Compound & Space group & Case & Theory & Remark & Result & observed \\
\hline
AgCu4Pt & Cm & - & EAM (force field) & - & B_0 97 GPa & - \\
BaCaO6Ti2 & Amm2 & (001) biaxial strain, ε_∥ = +2%, ε_⊥ = 0 & TASK & - & m_e* 1.00 m₀ & - \\
WTiAl10 & P312 & - & DFT-r2SCAN & doubtful & N(E) within ~0.4 eV of E_F 0.443 states/eV per atom & - \\
B2 AlRu & Pm-3m & - & DFT-PBEsol & - & N(E) within ~0.2 eV of E_F 0.791 states/eV per atom; average electron speed at the Fermi level 5.594 10⁵ m/s & - \\
CuPt-ordered In0.5Ga0.5P & R3m & +3% equibiaxial strain in (0001) & GW (G₀W₀@PBE) & - & calculated electronic band gap 0.95 eV & unstrained In0.5Ga0.5P (CuPt-ordered, R3m): band gap = 1.85 eV (298 K, ordered alloy, smallest gap observed) \\
zircon-type ZrSiO4 & - & +1% equibiaxial strain in (100) & rigid-ion Morse (force field) & - & strain energy per atom 3.738 meV/atom; ⟨σ_∥⟩ (tension positive) 5.344 GPa & - \\
aluminum vanadate & I4_1/a & - & vdW-DF & - & hole effective mass (harmonic mean over directions) 1.606 m₀ & - \\
CoFe & Cmmm & - & AM05 & - & magnetization M 2.18 μB/atom & CoFe (CsCl type (B2), Pm-3m): saturation moment per atom = 2.35 μB (atomically ordered) \\
Co2AgCu & P2/m & +2.25% biaxial strain in the (001) plane & DFT-PBEsol & - & N(E) within ~0.2 eV of E_F 1.102 states/eV per atom; average electron speed at the Fermi level 2.842 10⁵ m/s; spin polarization ratio near the Fermi energy -71.40 %; maximum spin magnetic moment on a single atom 1.700 Bohr magnetons; ⟨σ_∥⟩ (tension positive) 7.530 GPa & - \\
B3GaN2P2 & P3m1 & - & rev-vdW-DF2 & - & hole effective mass (harmonic mean over directions) 0.957 m₀ & - \\
B6N5P & Cm & +1.6% biaxial strain in the (001) plane & rev-vdW-DF2 & - & ⟨σ_∥⟩ (tension positive) 5.567 GPa & - \\
InGa2N3 & Cmc21 & - & DFT-PBEsol & - & atomic volume 12.6 Å^3/atom & - \\
tin dioxide & P-3m1 & - & PBE+D3(BJ) & - & lowest Γ-point phonon frequency excluding acoustic modes (imaginary reported as negative) 389.9 1/cm; mean electronic dielectric constant ε_∞ 4.055; long-wavelength index of refraction (isotropic average) 2.014 & SnO2 (P42/mnm): electronic permittivity = 4.1 (approximate value); SnO2 (rutile, P42/mnm): refractive index = 2 (approximate) \\
Al2Ga2Ni7 & P-6m2 & -1% equibiaxial strain in (0001) & PET-OMat-S (machine-learned potential) & - & atomic volume 12.2 Å^3/atom & - \\
MoW2 & P-3m1 & - & DFT-PBE & without LO-TO splitting & highest optical phonon frequency at Γ 226 1/cm & - \\
SnReSe4 & P2/m & - & DFT-PBE & - & N(E) within ~0.2 eV of E_F 0.563 states/eV per atom; spin polarization ratio near the Fermi energy 24.38 %; maximum spin magnetic moment on a single atom 1.128 Bohr magnetons & - \\
KRbSn2O3 & R-3m & +0.8% biaxial strain in the (0001) plane & PET-MAD-S 1.6 (machine-learned potential) & - & atomic volume 22.9 Å^3/atom & - \\
Ge2Te5Y2 & P3m1 & P3m1 configuration, 36% heteroatomic pairs & r²SCAN+rVV10 & doubtful: it includes the strain energy of another functional's geometry & formation energy per atom -0.86 eV per atom & - \\
AuCdCuLa & F-43m & - & SevenNet-l3i5 (machine-learned potential) & - & atomic volume 22.2 Å^3/atom & - \\
BaHgSe2 & R-3m & - & DFT-PBE & - & atomic volume 45.6 Å^3/atom & BaHgSe2 (Pmc21): volume = 30.76 Å³/atom (153 K, diffraction) \\
Ge2SSe & P21/m & -2.4% uniaxial strain along [100], other dimensions held & PW91 & - & hole effective mass (harmonic mean over directions) 0.507 m₀ & - \\
rocksalt rubidium fluoride & - & - & DFT-PBEsol & - & calculated electronic band gap 5.63 eV & band gap = 10.4 eV \\
AlAsGaSb & P3m1 & +2% equibiaxial strain in (0001) & MACE-MPA-0+D3(BJ) (machine-learned potential) & - & strain energy per atom 8.180 meV/atom; ⟨σ_∥⟩ (tension positive) 2.490 GPa & - \\
CuZnO2 & R-3m & at 12 GPa & DFT-HSE06 & - & magnetization M 0.25 μB/atom & - \\
Cl4CsMnRb & I4mm & NM calculation & DFT-PBE & - & atomic volume 28.3 Å^3/atom & - \\
BaSrZr2O6 & Fm-3m & - & DFT (LDA) & - & lowest Γ-point phonon frequency excluding acoustic modes (imaginary reported as negative) -157.8 1/cm & - \\
CGe3Ta4 & P-43m & - & DFT (LDA) & - & N(E) within ~0.2 eV of E_F 0.565 states/eV per atom & - \\
Ga3P2As & Imm2 & +2.4% uniaxial strain along [001], other dimensions held & DFT-PBE & - & hole effective mass (harmonic mean over directions) 0.128 m₀; strain energy per atom 4.153 meV/atom; σ_uniaxial (tensile > 0) 2.706 GPa & - \\
Ni2MnGa & Fm-3m & +4.5% biaxial strain in the (111) plane & DFT-PBEsol & - & N(E) within ~0.2 eV of E_F 0.705 states/eV per atom; average electron speed at the Fermi level 4.174 10⁵ m/s; spin polarization ratio near the Fermi energy -32.86 %; maximum spin magnetic moment on a single atom 3.292 Bohr magnetons; strain energy per atom 51.68 meV/atom; ⟨σ_∥⟩ (tension positive) 14.49 GPa & unstrained Ni2MnGa (L2_1, Fm-3m): ordered moment = 3.86 μB (for Mn) \\
AuF4Sc & Cmmm & - & PBE+D3(BJ) & doubtful & hole effective mass (harmonic mean over directions) 2.273 m₀ & - \\
TaWMo2P4 & Pmm2 & - & DFT-r2SCAN & - & formation energy per atom -0.70 eV per atom & - \\
Sn2Ge2S4TeSe3 & - & sheet, +0.8% biaxial strain in its plane & DFT (LDA) & doubtful & E_vac − E_F 5.85 eV & - \\